First-principles data

Task: estimate the DFT-PBEsol result for InAl2B2As5 (R3m) (+2.25% [11-20]/[0001] shear strain) (remark: without LO-TO splitting).
Answer: top optical phonon 624 cm⁻¹

Task: estimate the hybrid DFT (HSE06) result for HgZn3S2Se2 (Pm) (uniaxial strain ∥ [100]: +1%) (remark: without LO-TO splitting).
Answer: top optical phonon 313 cm⁻¹

Task: estimate the MACE-MPA-0 (machine-learned potential) result for CoNi5 (P4/mmm) (uniaxial strain ∥ [110]: -1.6%) (remark: without LO-TO splitting).
Answer: top optical phonon 265 cm⁻¹

Q: What does PET-MAD-S 1.6 (machine-learned potential) give for Nb2Pt (I4/mcm) (at 6 GPa) (remark: without LO-TO splitting)?
A: The top optical phonon is 278 cm⁻¹.

Task: estimate the hybrid DFT (HSE06) result for PbAl2Si2O8 (P-3) (remark: without LO-TO splitting).
Answer: top optical phonon 1176 cm⁻¹

Q: What does WC give for BaMg2P2O8 (P-3) (remark: without LO-TO splitting)?
A: The top optical phonon is 1160 cm⁻¹.

Task: estimate the rVV10 result for Pd2Se2IBr3 (Pm) (remark: without LO-TO splitting).
Answer: top optical phonon 226 cm⁻¹

Q: What does PET-OMat-S (machine-learned potential) give for Ga5PAs3Sb (R3m) (remark: without LO-TO splitting)?
A: The top optical phonon is 337 cm⁻¹.

Task: estimate the DFT (r2SCAN) result for In2GaP2Sb (I-4m2) (under 1 GPa) (remark: without LO-TO splitting).
Answer: top optical phonon 323 cm⁻¹

Task: estimate the hybrid DFT (HSE06) result for 1T-PdSe2 (P-3m1) (at 10 GPa) (remark: without LO-TO splitting).
Answer: top optical phonon 257 cm⁻¹
Measurements on PdSe2 (orthorhombic puckered pentagonal layered, Pbca) at ambient pressure find a highest zone-centre phonon of 271.5 cm⁻¹ (300 K, Raman).

Q: What does PET-OMat-S (machine-learned potential) give for Ti2Os3P2 (R3m) (remark: without LO-TO splitting)?
A: The top optical phonon is 323 cm⁻¹.

Task: estimate the DFT-PBEsol result for LaTi2In3 (P4/mmm) (remark: without LO-TO splitting).
Answer: top optical phonon 214 cm⁻¹

Q: What does MACE-MPA-0 (machine-learned potential) give for NbCu2 (P6/mmm) (remark: without LO-TO splitting)?
A: The top optical phonon is 226 cm⁻¹.

Task: estimate the hybrid DFT (HSE06) result for WZnAl2 (I-4m2) (biaxially strained by -2% in the (001) plane) (remark: without LO-TO splitting).
Answer: top optical phonon 392 cm⁻¹

Q: What does DFT-PBEsol give for Pb3SnSSe3 (Cm) (remark: without LO-TO splitting)?
A: The top optical phonon is 183 cm⁻¹.

Q: What does SevenNet-l3i5 (machine-learned potential) give for Sr2Co2GaGe (P4mm) (remark: without LO-TO splitting)?
A: The top optical phonon is 252 cm⁻¹.